## rhombohedral chromium tribromide
r2SCAN+rVV10 results
largest atomic moment: 2.85 μB
magnetisation: 0.33 T
lead of parallel spins over the best other order: 1 meV per magnetic atom
measured: ordered moment 2.83 μB (rhombohedral BiI3 type, for Cr, polarized neutron diffraction), saturation magnetisation 0.339 T (low temperature, T to 0 K)

## MgFeTi(PO4)3 in R3c
r2SCAN+U results
largest atomic moment: 4.00 μB
magnetisation: 0.00 T
lead of parallel spins over the best other order: -17 meV per magnetic atom

## Mg3CoV16O36 in I4
r2SCAN+U results
largest atomic moment: 2.67 μB
magnetisation: 0.00 T
lead of parallel spins over the best other order: -1 meV per magnetic atom

## Fe2Ni5Al in I4/mmm
r2SCAN results
largest atomic moment: 2.96 μB
magnetisation: 1.05 T
size of the spin polarisation at Fermi level: 38 %
lead of parallel spins over the best other order: 11 meV per magnetic atom

## MoBe8Sn4Si3P16 in I-4
HSEsol results
largest atomic moment: 1.16 μB
magnetisation: 0.00 T

## α-manganese sulfide in Fm-3m
r2SCAN+rVV10 results
largest atomic moment: 4.28 μB
magnetisation: 0.00 T
lead of parallel spins over the best other order: -123 meV per magnetic atom
measured: ordered moment 5 μB (α, for Mn, low temperature, neutron diffraction)

## FeNbTe2 in P21/c
r2SCAN+rVV10 results
remark: the magnetic order is undecided
largest atomic moment: 2.52 μB
magnetisation: 0.24 T
size of the spin polarisation at Fermi level: 32 %
lead of parallel spins over the best other order: 1 meV per magnetic atom

## CaMo16O44 in R-3
r2SCAN results
remark: the magnetic order is undecided
largest atomic moment: 0.14 μB
magnetisation: 0.03 T
size of the spin polarisation at Fermi level: 97 %

## Rh3B in Cmcm
r2SCAN results
largest atomic moment: 0.43 μB
magnetisation: 0.31 T
size of the spin polarisation at Fermi level: 4 %
lead of parallel spins over the best other order: 6 meV per magnetic atom

## Mg2InCr3S8 in R-3m
r2SCAN results
largest atomic moment: 2.79 μB
magnetisation: 0.00 T
lead of parallel spins over the best other order: -7 meV per magnetic atom

## Ni16Ti7MoO32 in P-43m
HSE06 results
remark: the magnetic order is undecided
largest atomic moment: 1.71 μB
magnetisation: 0.60 T
lead of parallel spins over the best other order: -23 meV per magnetic atom

## Ga3W(NO2)4(NO3)16 in P1
r2SCAN results
remark: the magnetic order is undecided
largest atomic moment: 0.96 μB
magnetisation: 0.01 T
lead of parallel spins over the best other order: 0.0 meV per magnetic atom